Calculated properties

Mn (space group Im-3m, #229) / PBE / density of states within about 0.2 eV of the Fermi energy: 1.981 states/eV per atom / Fermi-surface average of v_F: 2.935 10⁵ m/s / degree of spin polarisation around E_F: 36.50 % / largest atomic spin magnetic moment: 0.632 Bohr magnetons [experiment: Mn (I-43m): ordered moment = 0.6 μB (for Mn)]
SnZrTe4 (space group P-3m1, #164), +1% biaxial strain in (0001), no Poisson relaxation / r²SCAN+D3(BJ) / density of states within about 0.2 eV of the Fermi energy: 0.237 states/eV per atom / ΔE vs. the undeformed cell: 1.804 meV per atom / mean in-plane stress σ_∥ (positive = tensile): 0.914 GPa